Simulation summary

| Formula | Space group | Case | Functional | Result | lab value |
|---|---|---|---|---|---|
| pyrochlore Y2Ge2O7 | Fd-3m | temperature: 300, grain: 20, mass of: Ge, mass: 195.1 | Boltzmann equation in r²SCAN, with Ge's mass set to 195.1 | r2SCAN Boltzmann-transport lattice thermal conductivity κ_lat at 300 K, averaged over x, y and z, with the mass of one element artificially changed 7.68 W/mK; phonon thermal conductivity κph in the highest-κ direction at 300 K, from the Boltzmann equation with r2SCAN and a modified mass for one element 7.68 W/mK; lattice thermal conductivity along the least conductive direction at 300 K (BTE, r2SCAN, one element's atomic mass modified) 7.68 W/mK; κ_lat anisotropy ratio (max/min) at 300 K from the r2SCAN phonon BTE with mass substitution on a single element 1.00; isotopically pure average lattice thermal conductivity at 300 K (r2SCAN, BTE, one element's mass changed) 7.79 W/mK; mean relative phonon linewidth at 300 K (BTE, r2SCAN, one element's mass changed) 2.1 % | - |
| Cs2GeSbAs | No. 55 | - | r²SCAN+rVV10 | density 4.47 g/cm3; ΔE vs. competing phases 26 meV atom⁻¹; cohesive energy 2.80 eV atom⁻¹ | - |
| Li2AgBiBr6 | No. 5 | - | r²SCAN+rVV10 | lowest Γ-point optical vibrational wavenumber 47 cm-1; wavenumber of the highest vibrational mode at the Brillouin zone center with TO–LO splitting 269 cm-1 | - |
| CsYZnSe3 | No. 63 | - | r²SCAN | atomic volume 31 Å³ per atom | volume 29.82 Å³/atom (153 K, diffraction) |
| RaTa2N4 | I4/mmm | - | r²SCAN | formation enthalpy -1.2 eV atom⁻¹ | - |
| natrolite (Na2Al2Si3O10·2H2O) | - | - | r²SCAN, for one domain at 0 K | absolute value of the piezoelectric charge constant d33 along the c axis 0.4 pC/N | - |
| LaY2Ag3 | No. 164 | - | r²SCAN | density 7.03 g/cm3; ΔE vs. competing phases 17 meV atom⁻¹; cohesive energy 3.75 eV atom⁻¹; electronic DOS g(EF) 0.66 per eV per atom | - |
| kawazulite (Bi2Te2Se) | - | - | rVV10 | calculated Eg 0.1 eV | band gap 0.3 eV (kawazulite, rhombohedral tetradymite-type, single crystal, 295 K, infrared reflectance with Kramers-Kronig analysis) |
| ScMoC2 | Cmcm | - | r²SCAN | atomic volume 11 Å³ per atom | - |
| LaCo2Ge2 | I4/mmm | - | r²SCAN | total magnetic moment per atom 0.0 μB/atom | - |
| CsNb2HO5 | No. 33 | - | r²SCAN | density 4.64 g/cm3; ΔE vs. competing phases 32 meV atom⁻¹; cohesive energy 5.78 eV atom⁻¹ | - |
| brannerite-type ZnV2O6 | C2/m | - | r²SCAN | density 4.36 g/cm3; ΔE vs. competing phases 4 meV atom⁻¹; cohesive energy 5.43 eV atom⁻¹ | ZnV2O6 (C2): density 4.38 g/cm³ (single crystal, X-ray density) |
| K2GaPb6 | P-3m1 | - | isotropic Eliashberg theory in PBEsol | Tc (isotropic Migdal–Eliashberg) 3.2 K | - |
| AlRhO3 | R3c | - | r²SCAN | total magnetic moment per atom 0.0 μB/atom | - |
| (HF)3(NF3) | No. 146 | - | r²SCAN+rVV10 | density 1.95 g/cm3; ΔE vs. competing phases 54 meV atom⁻¹; cohesive energy 2.89 eV atom⁻¹ | - |
| Ta2ReTc | No. 225 | - | GGA-PBEsol | ρ(300 K) for 8 nm × 8 nm wire 20.3 micro-ohm cm | - |
| tetragonal CsAuBr3 perovskite | I4/mmm | - | r²SCAN+rVV10 | density 5.69 g/cm3; ΔE vs. competing phases -48 meV atom⁻¹; cohesive energy 2.83 eV atom⁻¹ | - |
| Sr2Pt10H | No. 65 | - | r²SCAN+rVV10 | spin polarization of the current (negative for minority spin) 0.0 %; rms electron velocity at the Fermi level 4.61 10⁵ m/s; lowest Drude plasma frequency in any crystal direction 4.17 eV; ρλ figure of merit 11.7 10⁻¹⁶ Ω m²; ρλ along the best axis 8.9 10⁻¹⁶ Ω m²; resistivity × electron MFP, worst axis 14.9 10⁻¹⁶ Ω m² | - |
| UAl3C3 | No. 194 | - | r²SCAN | calculated Eg 0.0 eV | - |
| BaSbTe3F | P4/nmm | - | r²SCAN+rVV10, for the best-conducting or the mean polarisation | lowest plasmon energy ħω_p (highest-conductivity or averaged polarization) 4.90 eV | - |
| Ca5TlGe2 | I4/mcm | - | r²SCAN | formation enthalpy -0.6 eV atom⁻¹ | - |
| AlPS4 | No. 16 | - | r²SCAN+rVV10 | atomic volume 25 Å³ per atom | volume 23.99 Å³/atom (diffraction) |
| Ge2SiSe4 | Pc | - | r²SCAN | formation enthalpy -0.3 eV atom⁻¹ | - |
| orthorhombic perovskite YGaO3 | - | - | r²SCAN | calculated min. direct gap 4.81 eV | - |